First-principles data

Crystal, Space group, Case, experiment, Theory, Remark, Result
Sr2ZrVO6, P4/mmm, +3% biaxial strain in the (001) plane, -, GGA-PBEsol, -, net magnetization 0.10 μ_B/atom
In3Ga3Se2STe3, -, nanosheet, -, GGA-PBEsol, -, unit-cell parameter a 6.890 Å; ⟨dNN⟩ 2.578 Å; separation of the outermost nuclei along the surface normal 5.260 Å
Pb2CGe, P-4m2, -, -, MACE-MPA-0 (machine-learned potential), -, cell volume per atom 25.0 Å3/atom
Ag2SiO3, Cmcm, -, Ag2SiO3 (P212121): volume 13.35 Å³/atom (diffraction), MACE-MPA-0 (machine-learned potential), -, cell volume per atom 15.3 Å3/atom
Pb2SbAuTe5, "P3m1, No. 156", -, -, LDA, -, cell volume per atom 29.0 Å3/atom
SiC (silicon carbide), "P3m1, No. 156", -, "SiC (4H polytype, P63mc): band gap 3.26 eV", GGA-PBEsol, -, calculated energy band gap 1.63 eV
CdHgZnTe3, "Cm, No. 8", -, -, GGA-PBE, -, ΔEf -0.35 eV/atom
Sr2TiSnO6, "P4/mmm, No. 123", -, -, GGA-PBEsol, -, cell volume per atom 12.6 Å3/atom
anti-Ruddlesden-Popper Ba4Sb2O, I4/mmm, -1.5% uniaxial strain along [110], unstrained Ba4Sb2O (I4/mmm): volume 33.55 Å³/atom (diffraction), r²SCAN, -, cell volume per atom 36.2 Å3/atom
HoCrC2, Cmcm, -, -, GGA-PBE, -, ΔEf -0.25 eV/atom
In2GaSb3, "I-4m2, No. 119", -, -, GGA-PBE, -, bulk modulus 39 GPa
Al4PAs2Sb, "Amm2, No. 38", -, -, PET-OMat-S (machine-learned potential), -, ΔEf -0.39 eV/atom
S (sulphur), "P3221, No. 154", -, "S (Fddd): volume 26.15 Å³/atom (293 K, diffraction)", PBE+D3(BJ), -, cell volume per atom 23.3 Å3/atom
FeSi-type RuSi, P213, -, -, PET-OMAD-S (machine-learned potential), -, lowest ω_opt(Γ) (< 0 if imaginary) 138.2 cm^-1
GaAl3As4, Cm, +4.5% shear strain between [001] and [010], -, GLLB-SC, -, conduction-band effective mass 0.16 m0
HfSe2 (hafnium diselenide), "I41/amd, No. 141", -, -, GGA-PBE, without LO-TO splitting, highest Γ-point phonon frequency 199 cm^-1
CSi3, P-4m2, at 9 GPa, -, PET-OMAD-S (machine-learned potential), without LO-TO splitting, highest Γ-point phonon frequency 724 cm^-1
Al3P2As, "P3m1, No. 156", ε_biax = +2.4% in the (0001) plane, -, GGA-PBE, -, cell volume per atom 22.5 Å3/atom
Mg3SeTe2, "Imm2, No. 44", ε_biax = +2.25% in the (010) plane, -, r²SCAN, -, maximum distance from Te to its first-shell neighbors 2.812 Å; relative change in the (010) interplanar spacing -1.807 %
half-Heusler NiZnSb, -, -, -, PW91, -, cell volume per atom 17.8 Å3/atom
cesium silver bismuth chloride double perovskite, -, -, -, GLLB-SC, -, hole conductivity effective mass (directional harmonic mean) 0.481 m0
beta-YDS, -, -, "volume 12.91 Å³/atom (100 K, diffraction)", MACE-MPA-0+D3(BJ) (machine-learned potential), -, cell volume per atom 13.2 Å3/atom
HgZn3S3Se, P3m1, -, -, Stillinger-Weber (force field), -, bulk modulus 82 GPa
FeNiSi2, "P21, No. 4", "-4.5% (001) biaxial strain, out-of-plane dimension fixed", -, LDA, -, E_strained − E_unstrained 86.50 meV per atom; ⟨σ∥⟩ (tension positive) -32.96 GPa